According to r²SCAN, Ge₂Ir₂La (No. 129) has a length of lattice vector a of 4.291 Å and a cell length c of 10.158 Å. Measurements on it find a = 4.273, c = 10.134 Å (CaBe2Ge2 type).
According to LDA, NaCl-type Al₀.₆₇Sc₀.₃₃N with beryllium substituting for 6.25% of the cations and charge-balancing vacancies at 2.08% of the nitrogen positions (unstressed, disorder represented by a single Al₂₉Sc₁₆Be₃N₄₇ quasirandom cell) (remark: not checked against measurements) has a unit-cell dimension a of 4.176 Å.
At the RPBE level, ZrP (Fm-3m) shows a length of lattice vector a of 5.319 Å. Measurements on ZrP (Fm-3m) find a = 5.27 Å (NaCl type).
At the r²SCAN level, CaLi₂ (No. 227) shows a length of lattice vector a of 8.812 Å. Measurements on it find a = 8.856 Å (diffraction).